Simulation summary

## RbLi2Bi in Fm-3m, cubic
HSE06 results
calculated smallest valence-to-conduction band separation at the same k-point: 1.02 eV

## RbCuHfS3 in Cmcm, orthorhombic
HSE06 results
calculated smallest valence-to-conduction band separation at the same k-point: 1.67 eV
experiment: band gap = 1.7 eV (powder, diffuse reflectance)

## PbGeBr6 in R-3, rhombohedral
HSE06 results
calculated smallest valence-to-conduction band separation at the same k-point: 2.04 eV

## TlPt2S3 in P-3m1, trigonal
HSE06 results
calculated smallest valence-to-conduction band separation at the same k-point: 1.59 eV